First-principles data

Q: What does PBEsol+DMFT at 600 K with a fixed double counting give for Mn$_{2}$VGa intermetallic in Fm$\bar{3}$m?
A: The magnetic ions' share of the states at the poorer edge of the gap by DMFT, taken as 0 if there is no gap or a wide band sets it is 0.00 % and the mean lasting moment of the Mn atoms by DMFT is 1.69 μB.

Task: estimate the r2SCAN result for spinel MgS$_{4}$Sc$_{2}$.
Answer: shear modulus 29 GPa and Young's modulus 78 GPa

Task: estimate the r2SCAN result for LiBiF4 in I41/a.
Answer: bulk modulus 79 GPa

Task: estimate the r2SCAN result for BRbS$_{2}$ in R$\bar{3}$c.
Answer: density 2.41 g/cm³, energy above competing phases -43 meV/atom and cohesive energy 4.24 eV/atom

Q: What does r2SCAN give for AlO$_{4}$P in P2$_{1}$?
A: The shear modulus is 20 GPa and the Young's modulus is 43 GPa.
In the lab, AlO4P (berlinite, P3121) shows a shear modulus of 33 GPa (298 K, isotropic average, constant electric field).

Q: What does r2SCAN+D4 give for O$_{7}$P$_{4}$Se in P$\bar{1}$?
A: The density is 2.75 g/cm³ and the energy above competing phases is 100 meV/atom.

Task: estimate the r2SCAN result for Ge$_{3}$Mn$_{10}$Si$_{3}$ in P$\bar{6}$2m.
Answer: density 6.65 g/cm³, energy above competing phases 13 meV/atom, cohesive energy 3.89 eV/atom and states at Fermi level 0.37 per eV per atom

Q: What does r2SCAN give for zinc blende CoN?
A: The computed band gap is 0.0 eV.

Q: What does r2SCAN give for MoP$_{4}$ (molybdenum phosphide) in C2/c?
A: The volume is 16 Å³ per atom.

Q: What does r2SCAN give for NiGeP in P21/c?
A: The bulk modulus is 132 GPa.

Q: What does r2SCAN give for a (001)-oriented surface of Co$_{2}$Ge (cobalt germanide) in Pnma?
A: The work function is 4.6 eV.

Q: What does r2SCAN give for Co$_{2}$GaAl intermetallic in Fm$\bar{3}$m?
A: The volume is 12 Å³ per atom.

Task: estimate the r2SCAN result for Ag$_{2}$AsCuS$_{4}$ in I$\bar{4}$2m.
Answer: net moment 0.0 μB per atom

Q: What does HSE06 give for spinel CoFe$_{2}$O$_{4}$ in Fd$\bar{3}$m?
A: The largest atomic moment is 4.04 μB, the magnetisation is 1.09 T and the lead of parallel spins over the best other order is -90 meV per magnetic atom.
In the lab, it shows a saturation magnetisation of 0.534 T (spinel, 298 K).

Q: What does r2SCAN give for ramsdellite MnO2 in Pnma?
A: The volume is 10 Å³ per atom.
Experimentally, MnO2 (Pnma) has a volume of 9.87 Å³/atom (diffraction).

Task: estimate the linear response in r2SCAN result for h-Al$_{2}$Ti.
Answer: electron-phonon coupling λ in r2SCAN 0.18

Task: estimate the r2SCAN result for D024 Pt$_{3}$Zr.
Answer: volume 16 Å³ per atom
As measured, Pt3Zr (Pm-3m) has a volume of 15.88 Å³/atom (diffraction).

Task: estimate the HSE06 result for Na$_{2}$MnO$_{3}$ (sodium manganese oxide) in C2/m.
Answer: volume 10 Å³ per atom

Task: estimate the r2SCAN+U result for PbMn$_{2}$O$_{6}$ (lead manganese oxide) in P$\bar{3}$1m.
Answer: shear modulus 90 GPa and Young's modulus 233 GPa

Q: What does r2SCAN give for TiSnSb (titanium tin antimonide) in Fddd?
A: The density is 7.31 g/cm³, the energy above competing phases is 49 meV/atom, the cohesive energy is 3.83 eV/atom and the states at Fermi level is 0.52 per eV per atom.

Q: What does r2SCAN give for orthorhombic PdSn?
A: The bulk modulus is 108 GPa.

Task: estimate the AFQMC on cohesion (with the RPA's size correction) result for Cs2LiTlF6 in Fm-3m.
Answer: cohesive energy by AFQMC 3.731 eV per atom and share of the cohesive energy that comes from correlation 35 %